| Formula | Symmetry | Case | Method | Remark | Result | measured |
|---|---|---|---|---|---|---|
| β-RuP4 | P-1 | on the r2SCAN structure | G0W0 from r2SCAN | - | theoretical band-gap energy 1.65 eV | band gap 0.64 eV (h, triclinic, powder, 400 to 550 K, thermal gap, twice the resistivity activation energy, resistivity vs temperature) |
| B20 MnSi | P213 | - | B3LYP | - | lattice constant a 4.744 Å | a = 4.548 Å (B20 (FeSi type)) |
| Fe2As | P4/nmm | - | r2SCAN0 | - | m_spin(Fe) 3.55 Bohr magnetons | ordered moment 2.05 μB (Cu2Sb type, for Fe, site M(II)) |
| AlNb2C MAX phase | P6_3/mmc | - | BEEF-vdW | - | lattice constant a 3.115 Å; c 13.951 Å | a = 3.1, c = 13.8 Å (MAX phase) |
| ErBiW2O9 | Pnma | - | rev-vdW-DF2 | 4f levels left out | theoretical band-gap energy 2.72 eV | - |
| CrCl2 | Pnnm | - | BLYP | it relaxed far from the starting structure | m_spin(Cr) 3.32 Bohr magnetons | ordered moment 3.68 μB (for Cr, 4.2 K) |
| L12 Rh3Nb | - | - | revPBE | - | lattice constant a 3.907 Å | a = 3.865 Å (L1_2) |
| Bi3TeO9B | P6_3 | - | r2SCAN0 | - | lattice constant a 8.713 Å; c 5.917 Å | a = 8.751, c = 5.898 Å (293 K, diffraction) |
| orthorhombic PbCsBr3 | - | - | HSEsol | - | theoretical smallest direct band-gap energy Eg,dir 2.49 eV | - |
| cementite (Fe3C) | Pnma | - | LAK | - | mean atomic volume 10.3 A^3/atom | volume 9.68 Å³/atom (160 K, diffraction) |
| α-Bi2O3 | - | - | optB88-vdW | - | lattice constant a 5.928 Å; lattice parameter b 8.158 Å; c 7.497 Å; interaxial angle β 112.41 ° | a = 5.849, b = 8.166, c = 7.51 Å (monoclinic alpha, P21/c setting, on the paper's own axes) |
| AlCuTe2 | I-42d | lattice parameters and atomic positions from r2SCAN+rVV10 | PBEsol with ACBN0's U's | - | theoretical band-gap energy 1.81 eV | band gap 2.06 eV (chalcopyrite, 300 K) |
| CsSbS2 | P2_1/c | - | BLYP | it relaxed far from the starting structure | theoretical band-gap energy 1.88 eV | - |
| Lu5Si3 | P6_3/mcm | - | PBE0 | - | lattice constant a 8.226 Å; c 6.168 Å | a = 8.2, c = 6.142 Å (diffraction) |
| Sr2V3O18Se5 | Pnma | - | PBE+U | - | formation energy from the elements -1.95 eV atom⁻¹ | - |
| pyrochlore AgSbO3 | - | - | r2SCAN | - | binding energy per atom relative to free atoms 3.94 eV atom⁻¹ | - |